Crystal	Symmetry	Case	Theory	Remark	Enthalpy of formation [eV per atom]	experimental value
NiVSb2	P63/mmc	-	SCAN	doubtful: it includes the strain energy of another functional's geometry	-0.10	-
MoC	#194	-	PBEsol	-	-0.07	MoC (phase not stated): formation enthalpy = -8.368 kJ/mol, or -0.04336 eV/atom (298 K)
C₈H₂I₄O₄	#12	-	vdW-DF2	doubtful: it includes the strain energy of another functional's geometry	-0.42	-
Rb2H4AsPO8	C2	-	r2SCAN	-	-1.74	-
Au₂AlF₅	#71	-	PET-MAD-S 1.6 (machine-learned potential)	-	-2.13	-
IrInF₆	#166	-	optB88-vdW	doubtful: it includes the strain energy of another functional's geometry	-1.81	-
Mn3Bi	Cmcm	-	PBEsol	-	0.21	-
Mn2ZnAu3	Cmmm	-	r2SCAN	doubtful: it includes the strain energy of another functional's geometry	-0.27	-
Ca₂Ni₃As	#166	-	WC	doubtful: it includes the strain energy of another functional's geometry	-0.41	-
CaInI₃	#11	-	HSE06	doubtful: it includes the strain energy of another functional's geometry	-1.33	-
YScH₂ClI₃	#156	-	rVV10	-	-1.46	-
CaTiP₂O₈	#12	-	MACE-MPA-0 (machine-learned potential)	-	-2.87	-
ordered Cd₀.₇₅Hg₀.₂₅S₀.₂₅Te₀.₇₅	#160	-	MACE-MPA-0 (machine-learned potential)	-	-0.26	-
Ag₂InCl₅	#63	-	SOGGA	doubtful: it includes the strain energy of another functional's geometry	-0.73	-
Hf₄MoIr₃	#139	-	vdW-DF-cx	-	-0.82	-
InAlWSe6	P-31c	-	PBEsol	-	-0.35	-
Cs₃BiAs₆Se₁₂	#147	-	LDA	doubtful: it includes the strain energy of another functional's geometry	-0.37	-
Cu₂ZnSnS₄	#42	-	PET-OMat-S (machine-learned potential)	-	-0.47	Cu2ZnSnS4 (I-4): formation enthalpy = -468 kJ/mol (at 298 K, by reaction calorimetry from simple sulphides)
ZrZn₂Ga	#194	-	PET-MAD-S 1.6 (machine-learned potential)	-	-0.21	-
ScPo	#194	-	HSE06	-	-0.82	-
Au₃Ag₆In₂	#12	-	r2SCAN	-	-0.11	-
HfMnRhGe	F-43m	-	r2SCAN	-	-0.44	-
Be₄FePb	#216	-	RPA@r2SCAN	-	0.28	-
TiBi	#221	-	RPA@r2SCAN	-	-0.04	-
Ti₄CoAu₃	#123	-	PBEsol	-	-0.39	-
ordered HfSe₁.₂₅S₀.₇₅	#6	Pm ordering, 33% unlike pairs	PET-OMAD-S+D3(BJ) (machine-learned potential)	-	-1.45	-
Ge₂CdO₂I₂	#12	-	rVV10	-	-1.05	-
Na2MnF6	P-31m	-	PBEsol	-	-2.60	-
HfIr₂Cu	#123	-	LAK	-	-0.68	-
Cs₃FeSe₄	#139	-	vdW-DF-C09	not the ground state; doubtful: it includes the strain energy of another functional's geometry	-0.76	-
Cs2SrBe2F8	R-3m	-	r2SCAN	-	-3.57	-
EuOF	#166	-	PBEsol	-	-3.44	-